First-principles data

We ran sX-LDA on NaMoCl6 (R-3) and found that its highest spin moment of any atom is 1.018 Bohr magnetons.
When unstrained CrSiTe3 (rhombohedral van der Waals layered, R-3) is measured, the ordered moment is 2.8 μB (single crystal, for Cr, 2 K, isothermal magnetization). When CrSiTe3 (R-3) (+2.4% uniaxial strain along [1-100]) is calculated with PBEsol+SOC, the highest spin moment of any atom is 3.086 Bohr magnetons and the largest orbital moment magnitude on any atom is 0.005 Bohr magnetons.
We ran HISS on dysprosium vanadium oxide (DyV2O6) (P-31m, no. 162) and found that its highest spin moment of any atom is 4.931 Bohr magnetons.
When VZrTaO6 (P42nm) (on the lattice of VRuTaO6) is calculated with r2SCAN meta-GGA (remark: doubtful), the highest spin moment of any atom is 1.532 Bohr magnetons.
We ran DFT (PBEsol) on vanadium indium fluoride (VInF3) (Pm-3m, no. 221) and found that its highest spin moment of any atom is 2.303 Bohr magnetons.
When cobalt iron oxide (CoFeO3) (R3c, no. 161) is calculated with DFT (PBEsol) (remark: doubtful), the highest spin moment of any atom is 2.970 Bohr magnetons and the harmonic average of the effective mass of holes over crystal directions is 2.214 m0.
When CaF2-type chromium dioxide is calculated with rSCAN, the highest spin moment of any atom is 2.142 Bohr magnetons.
When cesium palladium cobalt sulfide (Cs2Pd2CoS4) (Fmmm, no. 69) is calculated with PBEsol+SOC, the highest spin moment of any atom is 0.969 Bohr magnetons and the largest orbital moment magnitude on any atom is 0.166 Bohr magnetons.
When calcium vanadium oxide (Ca5VO6) (C2/m, no. 12) (+1% uniaxial strain along [010]) is calculated with MVS (remark: not the ground state), the highest spin moment of any atom is 2.598 Bohr magnetons.
We ran PBE0 on Cd2MnS3 (P63mc) (+2% biaxial strain in the (11-20) plane) (remark: not the ground state) and found that its highest spin moment of any atom is 4.536 Bohr magnetons.
When KLa2FeO6 (R-3) is calculated with TASK, the highest spin moment of any atom is 2.851 Bohr magnetons.
When LiRuF6 (R-3) is calculated with DFT-LDA (remark: doubtful: it relaxed to a cell whose proportions differ from the given one's by over 8%), the highest spin moment of any atom is 1.934 Bohr magnetons.
We ran r2SCAN meta-GGA on barium vanadium zinc fluoride (BaVZnF6) (P312, no. 149) and found that its highest spin moment of any atom is 2.430 Bohr magnetons.
We ran DFT-LDA on HfVF6 (Fm-3m) (on the lattice of HfNbF6) and found that its highest spin moment of any atom is 2.655 Bohr magnetons.
In experiments on unstrained MnAlF5 (phase not stated), the ordered moment is 4.05 μB (for Mn, 1.2 K). We ran HSE06 hybrid DFT on manganese aluminum fluoride (MnAlF5) (Immm, no. 71) (+2.4% biaxial strain in the (100) plane, other dimensions held) and found that its highest spin moment of any atom is 4.467 Bohr magnetons, its strain energy is 10.63 meV/atom and its ⟨σ_∥⟩ (tension positive) is 5.422 GPa.
When FeCaOTe (P21/m, no. 11) is calculated with HSE06 hybrid DFT (remark: doubtful: differences from other cells or methods may come from unequal k-meshes, smearings or other settings), the highest spin moment of any atom is 3.349 Bohr magnetons.
When M'-type gadolinium tantalate (+2% biaxial strain in the (001) plane) is calculated with TASK, the highest spin moment of any atom is 6.751 Bohr magnetons.
We ran r2SCAN meta-GGA on gadolinium arsenate (I41/amd, no. 141) (+1.12% shear strain between [110] and [001]) and found that its highest spin moment of any atom is 6.936 Bohr magnetons, its strain energy is 0.310 meV/atom and its stress in shear is 0.653 GPa.
We ran HSE06 hybrid DFT on cesium gold manganese telluride (CsAuMnTe2) (Cmme, no. 67) (remark: not the ground state) and found that its highest spin moment of any atom is 4.653 Bohr magnetons.
When sodium gadolinium selenide (NaGdSe2) (R-3m, no. 166) (-2.4% biaxial strain in the (0001) plane) is calculated with HSE06+SOC, the highest spin moment of any atom is 6.827 Bohr magnetons and the largest orbital moment magnitude on any atom is 0.009 Bohr magnetons.
We ran WC on barium molybdenum fluoride (BaMoF6) (R-3m, no. 166) and found that its highest spin moment of any atom is 1.546 Bohr magnetons.
When potassium cobalt oxide (KCoO2) (P4/nmm, no. 129) (+2% biaxial strain in the (001) plane) is calculated with DFT-LDA (remark: not the ground state), the highest spin moment of any atom is 2.825 Bohr magnetons.
We ran DFT-LDA on V2Rb2Br5Cl (Amm2, no. 38) (remark: not the ground state) and found that its highest spin moment of any atom is 2.740 Bohr magnetons.
When barium osmium bismuth oxide (Ba2OsBiO6) (R-3, no. 148) (+0.75% uniaxial strain along [1-100]) is calculated with SOGGA (remark: not the ground state), the highest spin moment of any atom is 1.975 Bohr magnetons, the strain energy is -0.141 meV/atom and the uniaxial stress σ (positive in tension) is 0.399 GPa.